Computed values

1. YRhCoP2 (I-4m2): LDA (remark: not the ground state) heat of formation -1.1 eV/atom
2. cubic TaV (Pm-3m), 1/1 superlattice: HSE06 density of states N(E) averaged over approximately E_F ± 0.4 eV 1.282 states/eV per atom
3. orthorhombic Pt2IrGe (Fmmm): WC calculated band gap 0.0 eV
4. orthorhombic VW2C2N (Amm2): HISS density of states N(E) averaged over approximately E_F ± 0.2 eV 0.059 states/eV per atom
5. hexagonal Ti4InC2As (P-6m2): HSE12s density of states N(E) averaged over approximately E_F ± 0.2 eV 0.395 states/eV per atom
6. orthorhombic Ba2MgO3 (Immm): PBEsol m_e* 0.51 m_0
7. rhombohedral RbK4CuSb2 (R-3m): HSE06 calculated band gap 1.4 eV
8. tetragonal CuPS3 (P42/mnm), at 2 GPa: PBEsol wavenumber of the lowest-lying optical phonon at the Brillouin zone centre (negative if imaginary) 40.78 cm-1
9. Sc2ZrN3 (Immm): MACE-MPA-0 (machine-learned potential) wavenumber of the lowest-lying optical phonon at the Brillouin zone centre (negative if imaginary) 177.3 cm-1
10. Ruddlesden-Popper Ba2ZrO4, at 6 GPa: SOGGA (remark: without LO-TO splitting) maximum zone-center phonon frequency (no LO-TO splitting) 582 cm-1
11. CaScZn4 (Pmmm), +2% biaxial strain in the (001) plane, other dimensions held: vdW-DF2 density of states N(E) averaged over approximately E_F ± 0.2 eV 0.725 states/eV per atom, strain energy E_s 6.056 meV atom⁻¹, average in-plane stress (tensile positive) 2.347 GPa
12. rhombohedral Y3MoO6 (R-3): CHGNet 0.3.0 (machine-learned potential) elastic constant C44 35.89 GPa, ν (Hill average) 0.354, v_L (polycrystal) 5.519 km s⁻¹, v_t (polycrystal) 2.623 km s⁻¹, elastic Debye temperature θ_D 359.2 K
13. tetragonal MgZn3O4 (I-42m), uniaxial [100] strain of +0.5%: PET-OMat-S+D3(BJ) (machine-learned potential) atomic volume 12 Å^3/atom
14. monoclinic CdHgSe2 (Cm): r2SCAN average distance between Cd and its 4 nearest neighbours 2.658 angstrom, average distance between Hg and its 4 nearest neighbours 2.677 angstrom
15. cubic GaVO4 (F-43m): PBEsol static k value 5
16. ThSe2Cl2 (C2/m), +1.5% biaxial strain in the (001) plane: r²SCAN+D3(BJ) (remark: without LO-TO splitting) maximum zone-center phonon frequency (no LO-TO splitting) 293 cm-1
17. RbSnAs (R3m): PBEsol atomic volume 33 Å^3/atom
18. hexagonal Mo4InB2P (P-6m2): LDA (VWN) density of states N(E) averaged over approximately E_F ± 0.2 eV 0.488 states/eV per atom
19. MnPd2PtO6 (Cmmm): PBEsol net magnetic moment μ 0.4 μB per atom
20. orthorhombic V2AlZn5 (C222): PBEsol heat of formation 0.1 eV/atom
21. Cd4STe3 (P3m1): PET-OMat-S (machine-learned potential) wavenumber of the lowest-lying optical phonon at the Brillouin zone centre (negative if imaginary) 24.39 cm-1
22. L12 CrPt3 (Pm-3m), (001) biaxial strain, ε = +0.75%: BEEF-vdW density of states N(E) averaged over approximately E_F ± 0.2 eV 1.378 states/eV per atom, mean Fermi speed 2.728 10⁵ m/s, spin polarisation of the electronic states near the Fermi level 53.89 %, maximum site-projected spin moment 2.913 Bohr magnetons, strain energy E_s 1.352 meV atom⁻¹, average in-plane stress (tensile positive) 1.810 GPa; vs experiment: unstrained CrPt3 (Pm-3m): ordered moment = 2.88 μB (for Cr, polarized neutron diffraction)
23. hexagonal TiCuIn (P63/mmc): SevenNet-l3i5 (machine-learned potential) (remark: without LO-TO splitting) maximum zone-center phonon frequency (no LO-TO splitting) 228 cm-1
24. orthorhombic Zr3GaN (Cmcm): r²SCAN+D3(BJ)-ATM density of states N(E) averaged over approximately E_F ± 0.4 eV 0.543 states/eV per atom
25. KLiPdCl6 (P312), -0.8% biaxial strain in the (11-20) plane: PET-OMat-S (machine-learned potential) strain energy E_s 0.239 meV atom⁻¹, average in-plane stress (tensile positive) -0.176 GPa
26. InAl3N4 (P3m1), +1% uniaxial strain along [0001]: PBEsol wavenumber of the lowest-lying optical phonon at the Brillouin zone centre (negative if imaginary) 94.11 cm-1, isotropic average of the lattice thermal conductivity tensor at 300 K 88.93 W m⁻¹ K⁻¹, lattice thermal conductivity κ_⊥ (normal to c) at 300 K 113.3 W m⁻¹ K⁻¹, lattice thermal conductivity parallel to c (300 K) 40.12 W m⁻¹ K⁻¹, directionally averaged lattice thermal conductivity at 300 K without isotope scattering 89.42 W m⁻¹ K⁻¹
27. Cr3Si-type Ta3Pt: MACE-MPA-0 (machine-learned potential) Hill-averaged shear modulus G_H 105.1 GPa, Hill-averaged Young's modulus 282.9 GPa, elastic constant C11 493.5 GPa, elastic constant C12 210.5 GPa, elastic constant C44 86.05 GPa, ν (Hill average) 0.345
28. trigonal Ga2Al2AsSb3 (P3m1), (11-20) biaxial strain, ε = +2%: PET-MAD-S 1.6 (machine-learned potential) (remark: without LO-TO splitting) maximum zone-center phonon frequency (no LO-TO splitting) 318 cm-1
29. In4BiSb3 (I4mm): rVV10 lattice constant a 6.984 angstrom, c lattice constant 10.11 angstrom, density 6.958 g/cm³, ⟨d_NN⟩ 3.083 angstrom
30. tetragonal CaCuN (P42/mmc): PBEsol (remark: without LO-TO splitting) maximum zone-center phonon frequency (no LO-TO splitting) 746 cm-1
31. orthorhombic CuSbSe (Pmn21): r2SCAN heat of formation -0.1 eV/atom
32. tetragonal Ga2PBi (I-42d): B3LYP calculated band gap 0.6 eV